Formula & Symmetry & Case & Functional & Remark & Result & observed \\
\hline
epsilon-Ti2N & - & - & PET-OMAD-S (machine-learned potential) & - & lowest optical phonon at the zone centre (negative if imaginary) -349.3 cm⁻¹ & - \\
In4P2AsSb & P3m1 & - & mBEEF & - & formation energy -0.24 eV/atom & - \\
W2Ru & P4/mmm & on the lattice of Ta2Ru & r2SCAN meta-GGA & - & resistivity times mean free path, ρλ (along c) 13.97 10⁻¹⁶ Ω m² & - \\
alpha-AlAsO4 & - & - & DFT-LDA & - & volume 12.8 Å³/atom & volume = 13.63 Å³/atom (293 K, diffraction) \\
AlB2-type TaB2 & P6/mmm & -3% [11-20] uniaxial strain & r2SCAN meta-GGA & - & mean transverse strain 0.760 % & - \\
RhIr2 & I4/mmm & - & r2SCAN+rVV10 & - & density of states within about 0.2 eV of the Fermi level 0.948 states/eV per atom; mean Fermi velocity 6.394 10⁵ m/s & - \\
K3RbBeAs2 & R3m & constrained to the K3RbBeP2 lattice & HSE06 hybrid DFT & - & theoretical band gap 1.72 eV & - \\
InB3N4 & Cm & (001) in-plane biaxial strain of +0.5% & HSE06 hybrid DFT & - & theoretical band gap 1.96 eV & - \\
ordered KCl0.5Br0.5 & R-3m & - & DFT-LDA & - & volume 30.2 Å³/atom & - \\
Cs2AuCl & Cmcm & (001) in-plane biaxial strain of -1.2% & HSE06 hybrid DFT & - & lattice constant a 4.969 Å; lattice constant b 27.19 Å; lattice constant c 5.101 Å; density 4.802 g/cm³; mean distance to the nearest neighbour 3.352 Å; shortest distance from Cs to its first shell of neighbours 3.413 Å & - \\
Au2ZnGeTe4 & I-42m & - & PET-MAD-S 1.6 (machine-learned potential) & - & lowest optical phonon at the zone centre (negative if imaginary) 27.97 cm⁻¹ & - \\
CsLiHgF6 & P3m1 & - & HSE06 hybrid DFT & without LO-TO splitting & highest zone-center phonon 494 cm-1 & - \\